{"compound": "HfGeO4", "space_group": "I41/a", "method": "HSE", "theoretical smallest valence-to-conduction band separation at the same k-point [eV]": 6.36}
{"compound": "Ru2Ge3", "space_group": "Pbcn, No. 60", "method": "r²SCAN", "theoretical smallest valence-to-conduction band separation at the same k-point [eV]": 0.53, "measured": "band gap 0.52 eV (orthorhombic, resistivity vs temperature)"}
{"compound": "spinel zinc indate", "method": "HSE", "theoretical smallest valence-to-conduction band separation at the same k-point [eV]": 2.97, "theoretical energy gap including spin-orbit interaction [eV]": 2.95}
{"compound": "Hf2(PO4)2(SO4)", "space_group": "Pc", "method": "HSE", "theoretical smallest valence-to-conduction band separation at the same k-point [eV]": 7.04}
{"compound": "SrCaLaBiO6", "space_group": "P21", "method": "r²SCANh", "theoretical smallest valence-to-conduction band separation at the same k-point [eV]": 4.11, "theoretical energy gap including spin-orbit interaction [eV]": 3.94, "density [g/cm3]": 6.42, "decomposition energy (negative if stable) [meV per atom]": -26}
{"compound": "MgHg4Te5", "space_group": "I-4m2", "method": "HSE", "theoretical smallest valence-to-conduction band separation at the same k-point [eV]": 0.43}
{"compound": "BaSbTe3", "space_group": "P2_12_12_1, No. 19", "method": "HSE", "theoretical smallest valence-to-conduction band separation at the same k-point [eV]": 1.13}
{"compound": "Zn2WO4", "space_group": "C2/c, No. 15", "method": "r²SCAN+U", "theoretical smallest valence-to-conduction band separation at the same k-point [eV]": 1.50}
{"compound": "MgZn2S3", "space_group": "Cmc21", "method": "HSE", "theoretical smallest valence-to-conduction band separation at the same k-point [eV]": 3.78, "density [g/cm3]": 3.33, "decomposition energy (negative if stable) [meV per atom]": 11}
{"compound": "AlSiP", "space_group": "P3m1", "method": "HSE", "theoretical smallest valence-to-conduction band separation at the same k-point [eV]": 2.66, "density [g/cm3]": 2.32, "decomposition energy (negative if stable) [meV per atom]": 56}
{"compound": "ScSe2", "space_group": "C2/m, No. 12", "method": "HSE", "theoretical smallest valence-to-conduction band separation at the same k-point [eV]": 1.70}
{"compound": "hexagonal InGaO3", "method": "r²SCANh", "theoretical smallest valence-to-conduction band separation at the same k-point [eV]": 3.39, "theoretical energy gap including spin-orbit interaction [eV]": 3.16, "density [g/cm3]": 6.78, "decomposition energy (negative if stable) [meV per atom]": -2, "measured": "InGaO3 (β-Ga2O3 type, C2/m): band gap 3.3 eV (approximate)"}
{"compound": "CuIn2PSe2", "space_group": "I-4m2, No. 119", "method": "HSE", "theoretical smallest valence-to-conduction band separation at the same k-point [eV]": 0.78}
{"compound": "MgZn2Te3", "space_group": "Cc, No. 9", "method": "HSE", "theoretical smallest valence-to-conduction band separation at the same k-point [eV]": 2.59}
{"compound": "NaCuZrS3", "space_group": "Cmcm, No. 63", "method": "HSE", "theoretical smallest valence-to-conduction band separation at the same k-point [eV]": 1.43, "measured": "band gap 1.4 eV (powder, diffuse reflectance)"}
{"compound": "tetragonal arsenic pentoxide", "method": "HSE", "theoretical smallest valence-to-conduction band separation at the same k-point [eV]": 3.79, "theoretical energy gap including spin-orbit interaction [eV]": 3.79}